{"formula": "Ca₂ZnP₂", "sg": "Cmc2₁", "xc": "r²SCAN+rVV10", "cell volume per atom [Å3/atom]": 21.7}
{"formula": "Y6In3O2", "sg": "I4/mmm", "xc": "r²SCAN+rVV10", "cell volume per atom [Å3/atom]": 24.3}
{"formula": "Nb₃Te₄", "sg": "P6₃/m", "xc": "LDA", "cell volume per atom [Å3/atom]": 24.8, "measured": "volume 25.69 Å³/atom (diffraction)"}
{"formula": "Y₄CoCu₃", "sg": "Pm", "xc": "r²SCAN", "cell volume per atom [Å3/atom]": 21.2}
{"formula": "Sc₂Zr₂Co₂In₅", "sg": "P2/m", "xc": "r²SCAN", "cell volume per atom [Å3/atom]": 20.3}
{"formula": "filled skutterudite Co₄SnSb₁₂", "xc": "r²SCAN", "cell volume per atom [Å3/atom]": 22.4}
{"formula": "Mg8Sc15GaO32", "sg": "R-3m", "xc": "r²SCAN0", "cell volume per atom [Å3/atom]": 11.7}
{"formula": "Mg₂FeIr₅B₂", "sg": "P4/mbm", "xc": "r²SCAN", "cell volume per atom [Å3/atom]": 12.8}
{"formula": "MgGe2O5", "sg": "Cmcm", "xc": "r²SCAN", "cell volume per atom [Å3/atom]": 10.6}
{"formula": "PbCd₁₁(CN₂)₁₂", "sg": "C2/m", "xc": "B3LYP", "cell volume per atom [Å3/atom]": 14.1}
{"formula": "Cr₃Al", "sg": "Pm-3n", "case": "no spin", "xc": "r²SCAN", "cell volume per atom [Å3/atom]": 11.9}
{"formula": "KGe3As3", "sg": "Pnma", "xc": "HSEsol", "cell volume per atom [Å3/atom]": 25.9}